DFT results

formula; symmetry; system; method; remark; result; experiment
GaMo2B; P63/mmc, #194; spin-orbit: if heavy; linear response in r²SCAN; -; λ_ep (r2SCAN, with any SOC correction) 0.32; -
WN2; P-6m2, #187; -; an optimally tuned hybrid with spin-orbit coupling; -; calculated bandgap energy 1.1 eV; -
HfCa2O4; Pbam, #55; (110) surface; r2SCAN meta-GGA; -; specific surface energy 1.3 J/m2; -
MoGaO2; P2/c, #13; -; Meep, on r²SCAN; -; "photomask dense-line image contrast 100 %; best focus (BF) difference between two pitches on the photomask 13.8 nm"; -
CoTaSi; F-43m, #216; -; DD-r²SCANH with spin-orbit coupling; -; energy by which the lowest direct gap exceeds the band gap with the DD-r2SCANH functional 0.43 eV; -
BiSbTe4; Cm, #8; -; HSE06 hybrid DFT; -; calculated minimum direct band gap 0.63 eV; -
CrB-type NbB; -; spin-orbit: if heavy; r2SCAN meta-GGA; -; "phonon-limited resistivity at room temperature along the most conductive direction (r2SCAN, with any spin-orbit correction) 8.37 μΩ-cm; maximum-to-minimum directional resistivity ratio from r2SCAN with any spin-orbit coupling correction 1.53; phonon contribution to the electrical resistivity at 77 K (Ziman formula) 0.62 μΩ-cm; (1/ρ)(dρ/dT) of the phonon-limited resistivity at room temperature in r2SCAN with any SOC correction 0.455 % per K; Drude relaxation time at room temperature (r2SCAN, with any spin-orbit correction) 21.0 fs; bare plasma frequency from the r2SCAN functional, after any correction for spin-orbit effects 4.90 eV"; -
W2Pb3O9; R-3m, #166; -; r²SCANh; -; calculated bandgap energy 3.7 eV; -
TaW2B; Pmmn; (112) surface; r2SCAN meta-GGA; -; specific surface energy 3.6 J/m2; -
ordered CdSb0.25P0.75; P21, #4; -; r²SCAN+rVV10; -; cell volume per atom 23 Å³/atom; -
Cs6MnHfO6; P21; -; r²SCAN+U; the magnetic order is undecided; "maximum atomic magnetic moment μ_max 3.88 Bohr magnetons; magnetization 0.00 T; ferromagnetic stabilization energy relative to the lowest competing magnetic order 0.0 meV per magnetic atom"; -
CsKIn2Sb8; P2; temperature: 600, carriers: electrons, doping: 19; r²SCAN's bands with HSE06's correction to the gap (with spin-orbit coupling); -; calculated band gap with SOC 1.48 eV; -
Zn7Al2Br4O14H14Cl2F4; P-1, #2; -; r²SCAN+rVV10 with independent particles and HSE06's gap; -; "polarization anisotropy of the absorption onset 3.34 eV; high-frequency dielectric constant ε_∞ in the independent-particle approximation 3.43; photovoltaic efficiency limit for an absorber thickness of 500 nm 4.1 %"; -
Ga4Si; I4/m, #87; -; r2SCAN meta-GGA; -; "rms group velocity of electrons at the Fermi energy 14.82 10⁵ m/s; ω_p,a 10.96 eV; intraband plasma frequency for b-axis polarisation 10.96 eV; plasma frequency along the c axis 11.20 eV"; -
Ba2AuP; Fm-3m; -; r²SCAN+rVV10; -; formation enthalpy -1.1 eV/atom; -
AlPtSc; Cmcm, #63; -; BEEF-vdW; -; formation enthalpy -1.0 eV/atom; -
NbSrO3; Imma, #74; -; r²SCAN, from the optical spectrum; -; plasma frequency of the Drude term 4.69 eV; -
RhReHf2; Fm-3m, #225; -; Meep, on r²SCAN; -; "photomask dense-line image contrast 94.2 %; best focus (BF) difference between two pitches on the photomask 6.1 nm"; -
HfNa2F6; P-3m1, #164; -; r²SCAN0; without LO-TO splitting; ω_max(Γ) 633 cm^-1; -
ZnBaO2; Pbca, #61; -; r²SCAN+rVV10; -; bulk modulus 84 GPa; -
Pd3CuO4; Cmmm, #65; temperature: 300; Boltzmann equation in the hybrid HSE06; without scattering by spins; "directionally averaged HSE06 κ_L at room temperature 85.2 W m-1 K-1; smallest eigenvalue of κ_lat (HSE06, phonon BTE, T = 300 K) 76.65 W m-1 K-1; κ_L anisotropy (max/min) at room temperature from the HSE06 phonon BTE 1.29"; -
CdBiBa2O6; I4/m, #87; start: PBEsol; G₀W₀@PBEsol; -; "quasiparticle residue Z_F at the Fermi surface in G₀W₀ starting from PBEsol 0.52; G0W0 band narrowing at the Fermi level (PBEsol starting point) 0.00 %; width of the occupied bands in PBEsol-based single-shot GW 7.07 eV"; -
NbZrCN; P4/nmm, #129; -; r2SCAN meta-GGA; -; "ρ_ph(300 K) along the best-conducting direction (r2SCAN) 25.64 μΩ-cm; resistivity anisotropy ρ_max/ρ_min (r2SCAN) 6.53; ρ_ph(77 K) from Ziman's formula with r2SCAN 4.81 μΩ-cm; phonon-limited temperature coefficient of resistivity α (r2SCAN, 300 K) 0.400 % per K; Drude relaxation time at room temperature (r2SCAN) 3.1 fs; Drude plasma frequency calculated with r2SCAN 6.70 eV"; -
V2BiLaO8; I-4, #82; -; HSE06 hybrid DFT; -; "calculated minimum direct band gap 4.01 eV; calculated band gap with SOC 3.60 eV"; -
Ni2MgO4; P2/m, #10; -; r²SCAN+U; -; cell volume per atom 10 Å³/atom; -
SnPt2Zn2O8; P43212, #96; -; HSE06 hybrid DFT; -; calculated bandgap energy 3.1 eV; -
V3Nb3O8; P21/m, #11; -; r²SCANh; -; cell volume per atom 11 Å³/atom; -
YNb3O6; P6322; -; HSE06 hybrid DFT; -; cell volume per atom 13 Å³/atom; -
ilmenite TiCdO3; -; -; r²SCANh; without LO-TO splitting; ω_max(Γ) 707 cm^-1; highest zone-centre phonon 694 cm⁻¹ (powder, Raman spectroscopy)
Ga2PTe; P-3m1, #164; -; r2SCAN meta-GGA; -; magnetic moment 0.0 μB/atom; -
NaKHCl; R3m, #160; -; r2SCAN meta-GGA; -; cell volume per atom 23 Å³/atom; -
Cu2Ge2Te3; R-3m, #166; -; r2SCAN meta-GGA; -; cell volume per atom 23 Å³/atom; -